Computed values

When the neutral Sn_i defect in SnSiO3 (R-3) (periodic cell with 30 atoms) is calculated with DD-RSH-CAM, the calculated electronic gap between occupied and empty levels is 1.695 eV. When the Zr_Lu defect in InCuLu (P31m) (site fraction 1/9) is calculated with DFT (PBEsol), the substitution energy is 0.44 eV. We ran r²SCAN+SOC on PuAs (Fm-3m) and found that its density of states within about 0.2 eV of the Fermi energy is 1.602 states/eV per atom, its largest local magnetic moment (spin contribution) is 4.781 Bohr magnetons and its max. abs. orbital moment on a single atom is 1.719 Bohr magnetons. Measurements on PuAs (Fm-3m) find an ordered moment of 0.75 μB (single crystal, for Pu, neutron diffraction). We ran DFT (r2SCAN) on Y2NbVO8 (I-4m2) and found that its mean atomic volume is 14.0 Å3/atom. We ran DD-PBE0 on the Pb_Al defect in elpasolite AlNaRb2F6 (Fm-3m) (site fraction 1/4) and found that its calculated widest band gap in the vicinity of the Fermi level is 4.403 eV, its calculated electronic gap between occupied and empty levels is 4.183 eV, its total magnetization of the cell is 1 Bohr magnetons and its largest local magnetic moment (spin contribution) is 0.441 Bohr magnetons. We ran DFT (r2SCAN) on Ge substituting for Ga in Ni2GaO4 (I41/amd) (1 in 4) and found that its a is 5.799 Å, its cell length c is 8.198 Å, its mean dopant–neighbour distance over the 4 closest atoms is 1.781 Å and its ΔV/V (per-atom volumes) is 0.342 %. We ran DFT (PBEsol) on Fe4Ca4P4C3N (I4mm) and found that its density of states within about 0.4 eV of the Fermi energy is 0.663 states/eV per atom, its spin polarisation near the Fermi level is -36.59 %, its largest local magnetic moment (spin contribution) is 0.619 Bohr magnetons and its ΔE_mix vs. P4/nmm CaFePN and P4/nmm CaFePC is -1.734 meV per atom. We ran PBEsol+DMFT on Al3Fe2Ru(110) surface (P4/mmm) (6.2 Å slab) and found that its max. long-lived d moment (PM state) is 1.601 Bohr magnetons, its largest instantaneous d-shell moment m_inst is 2.181 Bohr magnetons and its quasiparticle mass enhancement 1/Z is 2.926. When the Lu_Pt defect in half-Heusler PtTiGe (6.25% Lu-doped) is calculated with hybrid DFT (HSE06) (remark: doubtful: the cell's symmetry or starting geometry may have kept it from a lower structure), the calculated widest band gap in the vicinity of the Fermi level is 0.833 eV, the calculated electronic gap between occupied and empty levels is 0.833 eV, the total magnetization of the cell is 3 Bohr magnetons and the largest local magnetic moment (spin contribution) is 0.742 Bohr magnetons. When LuGdO3(001) surface (Pnma) (5.6 Å slab) is calculated with hybrid DFT (HSE06), the net magnetic moment μ is 1.40 Bohr magnetons per atom. When PdBaO3 (P6_3mc) is calculated with MACE-MPA-0 (machine-learned potential), the mean atomic volume is 15.9 Å3/atom. When the neutral O_i defect in W2VCN2 (P3m1) (24-atom supercell, referenced to the pure elements) is calculated with rSCAN (remark: doubtful: it includes the strain energy of another functional's geometry), the E_f is 4.27 eV.